Compound, Space group, System, measured, Theory, Result
C1 S5 Ta4, C2/m, "(100) facet, 14.6 Å thick", -, r²SCAN, average distance from each atom to its closest neighbor 2.309 angstrom; geometric slab thickness excluding atomic radii 12.51 angstrom; shortest interatomic contact 2.058 angstrom
ilmenite-type zinc metastannate, R-3, -, "band gap = 3.7 eV (powder, optical absorption)", HSE06@PBE, theoretical lowest direct band-gap energy E_dir 3.408 eV